DFT results

r2SCAN meta-GGA gives SrZn4Si2 (Cmmm) an elastic modulus c44 of 32.4 GPa, an elastic modulus c55 of 41.0 GPa and an elastic modulus c66 of 26.6 GPa.
r2SCAN meta-GGA predicts that Sr2Au3P (Fmmm) has an ε2^inter(0.5 eV) of 15, an ε2^inter(0.75 eV) of 17, an ε2^inter(1 eV) of 21, an ε2^inter(1.25 eV) of 23, an ε2^inter(1.5 eV) of 17 and an ε2^inter(2 eV) of 14.
In the lab, HfFeGa2 (Pnma) shows a volume of 15.50 Å³/atom (diffraction). r2SCAN meta-GGA predicts that HfFeGa2 (Pnma) has a V/N of 15.4 Å³/atom.
r2SCAN+rVV10 predicts that Cs2NaRhCl6 (Fm-3m) has a distance between the nearest rhodium and chlorine atoms of 2.36 Å, a distance between the nearest sodium and chlorine atoms of 2.74 Å and a distance between the nearest cesium and chlorine atoms of 3.61 Å.
r2SCAN+U gives MnHfSnO6 (P42nm) a Mn-site μ_spin magnitude (incl. SOC) of 2.65 μ_B.
r2SCAN+rVV10 gives LiCuGa2Te4 (I-4) an energy above the convex hull of 10 meV/atom, a cohesive energy (E_coh) of 3.24 eV atom⁻¹, a calculated density of 5.35 g/cm³ and a ΔHf (incl. SOC) of -0.501 eV atom⁻¹.
r2SCAN+rVV10 gives NaLi2VSe4 (I-42m) a basal-plane hole effective mass of 1.1 m_e and a m*h,∥c of 2.5 m_e.
r2SCAN meta-GGA predicts that Sr2MgAl3Ge4 (P-4m2) has an absorption cross section per unit volume of a small sphere in water from 400 to 700 nm of 11 μm²/μm³ and an absorption cross section per unit volume of a small sphere in water from 700 to 1350 nm of 6.6 μm²/μm³.
r2SCAN meta-GGA gives ScTi4N5 (Immm) a ρλ figure of merit along the worst transport axis of 12.0 ×10⁻¹⁶ Ω m².
r2SCAN+SOC predicts that Li3Ge2Cl7 (Cmc21) has a spin splitting of the valence band of 0.00 meV, a k-linear spin-splitting coefficient of the valence band of 0.05 eV Å and a SOC-induced conduction-band spin splitting of 52 meV.
r2SCAN+rVV10 predicts that K4NiAs2 (R-3m) has an energy above the convex hull of 33 meV/atom, a cohesive energy (E_coh) of 2.53 eV atom⁻¹ and a calculated density of 2.52 g/cm³.
r2SCAN meta-GGA predicts that K3TmSc2O6 (C2/m) has an electron mass parallel to the b-axis of 0.76 m_e, an electron effective mass at 15° from the normal to the bc plane of 0.78 m_e and an effective electron mass at 15° to the c direction of 0.85 m_e.
r2SCAN meta-GGA predicts that Cs2ZrO3 (Cmcm) has a band-gap shift per unit pressure of 18.4 meV/GPa, a computed dE_g/d ln V of -0.83 eV, a computed change in the smallest direct energy gap per unit volumetric strain of -0.83 eV and a bulk modulus of 45.4 GPa.
r2SCAN+U gives Cr(PO4)F (C2/c) a n(F 2p) per atom summed over filled states of 5.6 and a normalized first moment of the occupied F 2p projected density of states about the VBM of -4.21 eV.
r2SCAN meta-GGA predicts that Ti8GaGe2 (C2/m) has a V/N of 16.5 Å³/atom.
r2SCAN meta-GGA gives TbAuIn (P-62m) a Tb 5d projected DOS at the Fermi level (states/eV per Tb atom) of 0.53, an Au 5d projected DOS at the Fermi level (states/eV per Au atom) of 0.054, an In 5s projected DOS at the Fermi level (states/eV per In atom) of 0.022 and an In 5p projected DOS at the Fermi level (states/eV per In atom) of 0.27.
r2SCAN+rVV10 gives Cs2LiVS4 (Fddd) an elastic modulus c11 of 47.0 GPa, an elastic modulus c12 of 10.7 GPa, an elastic modulus c13 of 6.6 GPa, an elastic modulus c22 of 23.5 GPa, an elastic modulus c23 of 13.4 GPa and an elastic modulus c33 of 28.7 GPa.
r2SCAN meta-GGA predicts that MnPdAuZn (I-4m2) has a reflectivity at 450 nm of 46 %, a reflectivity at 550 nm of 51 %, a reflectivity at 633 nm of 60 % and a reflectivity at 650 nm of 61 %.
r2SCAN meta-GGA gives Sc3Hf2ZrN6 (C2/m) an absorption cross section per unit volume of a small sphere in water from 400 to 700 nm of 44 μm²/μm³ and an absorption cross section per unit volume of a small sphere in water from 700 to 1350 nm of 2.8 μm²/μm³.
r2SCAN meta-GGA gives Mg3Pd2PtIn3 (P-62m) a CIELAB lightness L* of 84, a CIELAB a* (+ red, − green) of 3, a colour coordinate b* of 6 and a chroma (C*ab) of 7.
r2SCAN+rVV10 predicts that CaLa2ZnN (P4/mmm) has a reflectivity at 450 nm of 46 %, a reflectivity at 550 nm of 46 %, a reflectivity at 633 nm of 45 % and a reflectivity at 650 nm of 45 %.
Experimentally, SiO2 (cristobalite) has a formation enthalpy of -909.5 kJ/mol (298 K). r2SCAN meta-GGA predicts that CDO-type zeolite SiO2 (Cmcm) has a ΔHf of -2.98 eV atom⁻¹.
r2SCAN meta-GGA predicts that K2CeTeO6 (Fm-3m) has an average Bader charge of K of 0.85 e, an average Bader charge of Ce of 2.41 e, an average Bader charge of Te of 3.44 e and an average Bader charge of O of -1.26 e.
r2SCAN meta-GGA gives Sr4Ca3Mg (P4/mmm) (remark: metallic, and in good metals electrons carry most of the heat) a B/G ratio of 1.92, a longitudinal sound velocity of 3.47 km s⁻¹, a transverse elastic wave velocity vt of 1.92 km s⁻¹, a Debye velocity of 2.14 km s⁻¹, a Debye temperature θD of 177 K and a κL,min of 0.31 W/mK.